- KLa2NbO6 (potassium lanthanum niobium oxide) (No. 12), biaxially strained by -1% in the (001) plane: rev-vdW-DF2 calculated smallest direct gap 3.757 eV
- F1 H2 Mg1 Rb1 (No. 123), +1.5% [110] uniaxial strain: HSE06 calculated smallest direct gap 4.928 eV, ΔE vs. the undeformed cell 0.757 meV atom⁻¹, stress along the uniaxial loading direction (positive for tension) 1.157 GPa
- ilmenite-type LiNbO3, biaxially strained by +0.5% in the (0001) plane: HSE06 calculated smallest direct gap 5.490 eV; vs expt.: unstrained LiNbO3 (R3c): smallest direct gap = 4.12 eV (optical absorption)
- In2AlP2As (P3m1), +1% biaxial strain in the (0001) plane: LDA+SOC calculated smallest direct gap 0.688 eV
- gamma′-GaSe (R-3m), at 3 GPa: HSE06+D3 calculated smallest direct gap 1.764 eV; vs expt.: GaSe (P-6m2) at ambient pressure: smallest direct gap = 2.13 eV (10 K, quoted from Cingolani 1988)
- NaAg4Cl5 (sodium silver chloride) (No. 139), +1.5% uniaxial deformation along [001], cell otherwise fixed: MVS calculated smallest direct gap 3.179 eV
- BeO (P42/mnm), -1% uniaxial strain along [001]: HSE06 calculated smallest direct gap 9.189 eV; vs expt.: unstrained BeO (P63mc): band gap = 10.5 eV
- alpha-SrSiO3 (No. 15), biaxially strained by -0.8% in the (100) plane: HSE06 calculated smallest direct gap 6.510 eV, ΔE vs. the undeformed cell 0.953 meV atom⁻¹, ⟨σ_∥⟩ (tension positive) -1.288 GPa
- Ruddlesden-Popper K3Zn2F7: r2SCAN50 calculated smallest direct gap 12.11 eV
- Sc2AlN3 (scandium aluminum nitride) (No. 59): LDA calculated smallest direct gap 0.337 eV
- C3 Si2 Ti1 (No. 156), P = 20 GPa: r2SCAN0 calculated smallest direct gap 2.908 eV
- SnPt2Se6 (C2/m): HISS+SOC calculated smallest direct gap 1.485 eV
- Bi1 P1 Se3 (No. 160), P = 3 GPa: HSE06+D3(BJ) calculated smallest direct gap 0.488 eV
- Al6 As5 Sb1 (No. 115): HSE06 calculated smallest direct gap 1.725 eV
- ilmenite-type MgGeO3 (R-3): r2SCAN0 calculated smallest direct gap 7.306 eV; vs expt.: MgGeO3 (Pbca): optical gap = 5.68 eV (polycrystal, 295 K, diffuse reflectance)
- Pb3 S1 Te2 (No. 44), with the lattice vectors of Hg3STe2: HSE06 (remark: doubtful: the cells may differ in a second way, such as a distortion that only some of them made, so their differences needn't come from the stated change) calculated smallest direct gap 0.679 eV
- NaBiTe2 (sodium bismuth telluride) (No. 166): BEEF-vdW calculated smallest direct gap 1.307 eV
- Ge3 N4 (No. 159), biaxially strained by +2.4% in the (11-20) plane: HSE06 calculated smallest direct gap 3.558 eV
- ordered Mg0.75Hg0.25Te (No. 215), +3% [001] uniaxial strain: r2SCAN calculated smallest direct gap 1.493 eV
- Sr3Zn2P4 (strontium zinc phosphide) (No. 12), with the lattice vectors of Ba3Zn2P4: B3LYP calculated smallest direct gap 1.018 eV
- NaYAs2O7 (C2), +1% uniaxial strain along [100]: DSH calculated smallest direct gap 8.204 eV
- ordered CaGeP0.5As1.5 (No. 5): B3PW91 calculated smallest direct gap 2.089 eV
- Mg6 O3 S1 Se2 (No. 1): HSE06 calculated smallest direct gap 2.848 eV
- K2MgH3F (Immm): TASK calculated smallest direct gap 6.882 eV
- SrCuBiTe3 (strontium copper bismuth telluride) (No. 11): SCAN0 calculated smallest direct gap 2.085 eV
- pyrite FeS2: SCAN calculated smallest direct gap 1.256 eV
- Bi2VSbO8 (I-4): HSE06 calculated smallest direct gap 3.727 eV
- CaIn2SnO6 (calcium indium tin oxide) (No. 146): HSE06 calculated smallest direct gap 3.420 eV
- O6 Pb1 Te1 Ti1 (No. 149): HSE06 calculated smallest direct gap 2.744 eV
- Ba3Ti2O7 (barium titanium oxide) (No. 42), P = 5 GPa: TASK calculated smallest direct gap 2.818 eV
- AgCd2InS4 (silver cadmium indium sulfide) (No. 121), P = 6 GPa: evGW0@PBEsol calculated smallest direct gap 1.708 eV
- TlAlPAs (Cc): TM calculated smallest direct gap 0.728 eV